At the MACE-MPA-0 (machine-learned potential) level, YSc2InC [P4/mmm, no. 123] shows a shear modulus (VRH average) of 64.17 GPa, a Hill-averaged Young's modulus of 154.7 GPa, a C11 of 178.7 GPa, a C12 of 63.10 GPa, a C13 of 38.84 GPa and a C33 of 155.6 GPa.

Measurements on C24H12 (P21/c) at ambient pressure find a volume of 9.92 Å³/atom (diffraction). At the HSE06+D3 level, coronene (C24H12) (at 6 GPa) shows a volume of 7.7 A^3/atom.

According to HSE06, CrIr7 [Fm-3m, no. 225] has a volume of 13.9 A^3/atom.

At the vdW-DF3-opt1 level, PbCdSe2 [P3m1, no. 156] shows a mh* (harmonic average over directions) of 0.993 m_0.